With optB88-vdW, we obtain for 3R-tungsten disulphide [R3m] an atomic volume of 18.4 Å3/atom. Measurements on it find a volume of 17.74 Å³/atom (diffraction).
Calculations on Zr2Si3C3Sn2 [P3m1] (at a pressure of 6 GPa) with r2SCAN yield an atomic volume of 15.8 Å3/atom.
With GFN1-xTB (tight binding), we obtain for Si3Ge2Sn [Imm2] (-2.4% axial strain in the [100] direction) an atomic volume of 24.0 Å3/atom.
Calculations on Al2PAs [P3m1] with SevenNet-l3i5 (machine-learned potential) yield an atomic volume of 22.0 Å3/atom.
With PBEsol, we obtain for B1 yttrium monoselenide an atomic volume of 23.0 Å3/atom. Measurements on YSe (Fm-3m) find a volume of 23.76 Å³/atom (diffraction).
Calculations on Sr2TiVO6 [P4/mmm] with SevenNet-l3i5 (machine-learned potential) yield an atomic volume of 12.1 Å3/atom.
With BLYP, we obtain for InAlSb2 [P3m1] an atomic volume of 35.1 Å3/atom.
With MACE-MPA-0 (machine-learned potential), we obtain for alpha-lithium aluminum oxide [R-3m] an atomic volume of 8.3 Å3/atom. Measurements on LiAlO2 (P41212) find a volume of 10.43 Å³/atom (345 K, diffraction).
With PBE+U, we obtain for Cs4BaNi3F12 [R-3m] an atomic volume of 19.2 Å3/atom.
With PBE, we obtain for Sr2TiHfO6 [P4/mmm] an atomic volume of 13.3 Å3/atom.
Calculations on MoSnS3Se [P3m1] with PBE+D3(BJ) yield an atomic volume of 20.4 Å3/atom.
With PBE, we obtain for In3GaAs4 [P-43m] an atomic volume of 28.1 Å3/atom.
With PET-OMat-S+D3(BJ) (machine-learned potential), we obtain for BiSbTe3 [R3m] (R3m-type order, 33% pairs of dissimilar atoms) an atomic volume of 32.9 Å3/atom.
With AM05, we obtain for B2 MgPd (+1% axial strain in the [001] direction) an atomic volume of 15.7 Å3/atom. In experiments on unstrained MgPd (Pm-3m), the volume is 15.19 Å³/atom (diffraction).
With LDA, we obtain for NaLiTaVO6 [R3] (ε_biax = +1.2% in the (11-20) plane) an atomic volume of 10.4 Å3/atom.
With PBE, we obtain for Pb6S5Se [C2/m] (at a pressure of 2 GPa) an atomic volume of 26.5 Å3/atom.